Compound & Symmetry & Theory & Remark & Result & observed \\
\hline
(110) Mg1 Te1 surface & #216 & band alignment in G0W0 (on r²SCAN's bands) & - & G0W0 ionization potential of the most stable surface 7.27 eV; electron affinity from one-shot GW 3.08 eV & - \\
(11$\bar{2}$0) Cu2 Hf1 Sn1 surface & #194 & DFT-r2SCAN & - & specific surface energy 1.41 J/m² & - \\
(102) B2 Nb5 Si1 surface & #140 & DFT-r2SCAN & - & specific surface energy 2.79 J/m² & - \\
Ca7 In3 O2 & #65 & DFT-r2SCAN & the magnetic order is undecided & net spin moment 0.02 Bohr magnetons per atom & - \\
(102) Bi1 S6 Sc3 surface & #62 & DFT-r2SCAN & - & specific surface energy 0.61 J/m² & - \\
Fe1 Pr1 Si2 & #63 & DFT-r2SCAN & - & formation energy from the elements -0.57 eV/atom & - \\
Fe4 Pt1 & #87 & DFT-r2SCAN & - & V/N 12.6 Å^3/atom & - \\
Mn1 Pt1 Sb1 & #216 & DFT-r2SCAN & - & net spin moment 1.39 Bohr magnetons per atom & saturation moment per atom 1.38 μB (C1b, 0 K, slowly cooled from 850 C, ordered) \\
Cr1 Mo7 Nb8 O32 & #69 & r²SCAN+U & - & maximum local moment m$_{max}$ 2.43 Bohr magnetons; net magnetization 0.00 T; energy of the lowest non-ferromagnetic order relative to the ferromagnetic state -53 meV per magnetic atom & - \\
S3 Sb4 Te3 & #26 & r²SCAN+rVV10 & - & hydrogenic acceptor ionization energy E$_A$ 2.6 meV; effective Bohr radius of a hydrogenic acceptor 32.0 angstrom; donor level depth E$_C$ − E$_D$ (hydrogenic model) 0.6 meV; effective donor Bohr radius a$_D$ 149.8 angstrom; effective static dielectric constant seen by a point charge 83.0 & - \\
Ti3FeAs2 & P-4m2 & DFT-r2SCAN & - & formation energy from the elements -0.81 eV/atom & - \\
Mn2Co21B6 & Fm-3m & DFT-r2SCAN & - & ρ 8.31 g/cc; energy above the convex hull of competing phases 44 meV/atom; cohesive energy E$_c$ 5.04 eV/atom; density of states at the Fermi level 0.87 per eV per atom & - \\
Na2Ca2(CO3)3 & Amm2 & r²SCAN+rVV10 & - & bulk modulus B$_0$ 72 GPa & bulk modulus 56.6 GPa (single crystal, single-crystal X-ray diffraction to 14 GPa) \\
Cu1 Mg1 O7 V2 & #9 & DFT-r2SCAN & - & bulk modulus B$_0$ 76 GPa & - \\
La1 Li3 Pd2 & #12 & DFT-r2SCAN & - & formation energy from the elements -0.46 eV/atom & - \\
Cr7 Cs24 Mo1 O28 & #1 & DFT-HSE06 & the magnetic order is undecided & net spin moment 0.00 Bohr magnetons per atom & - \\